compound & symmetry & system & functional & remark & cell volume per atom [Å^3/atom] & experimental value \\
\hline
ordered LuIn$_{1.5}$Ga$_{1.5}$ & #25 & - & PBE & - & 21.6 & - \\
Cu$_{2}$La$_{2}$I & #187 & - & PBE & - & 28.0 & - \\
SnVS$_{4}$ & #65 & - & PBEsol & - & 20.2 & - \\
Sn3S4Se2 & P-3m1 & P-3m1 order with 33% unlike pairs & PBE+D3(BJ) & - & 23.4 & - \\
WZrN$_{2}$ & #123 & - & MACE-MPA-0 (machine-learned potential) & - & 11.3 & - \\
Sn$_{6}$Mn$_{6}$Hf & #191 & - & PBEsol & - & 16.6 & - \\
NbTaHfC$_{3}$ & #156 & - & rev-vdW-DF2 & - & 11.4 & - \\
HgZnSeTe & R3m & -2% biaxial strain in the (10-10) plane & PBEsol & - & 27.8 & - \\
Zn4S3Se & P3m1 & - & Stillinger-Weber (force field) & - & 20.6 & - \\
TaLuO$_{4}$ & #13 & ε_[100] = +0.75%, uniaxial & MACE-MPA-0 (machine-learned potential) & doubtful: this method may have relaxed the cell to another structure than the given one & 12.6 & unstrained TaLuO4 (P2/c): volume = 11.92 Å³/atom (diffraction) \\
ZrHf$_{2}$S$_{6}$ & #164 & ε_[1$\bar{1}$00] = +1.5%, uniaxial & SevenNet-0+D3(BJ) (machine-learned potential) & - & 21.7 & - \\
K2NaCl3 & P-3m1 & +0.75% biaxial strain in the (0001) plane & PBEsol & - & 27.6 & - \\
Sr3As4 & Fdd2 & - & SevenNet-0 (machine-learned potential) & - & 29.5 & volume = 28.30 Å³/atom (diffraction) \\
ordered Mg$_{0.5}$Zn$_{0.5}$S$_{0.75}$Se$_{0.25}$ & #6 & - & PBE & - & 22.5 & - \\
ordered In$_{0.5}$Al$_{0.5}$As$_{0.5}$P$_{0.5}$ & #25 & ε_[100] = +1%, uniaxial & PBEsol & - & 24.5 & - \\
AgMnO2 & P63/mmc & - & MACE-MPA-0 (machine-learned potential) & not the ground state & 13.1 & - \\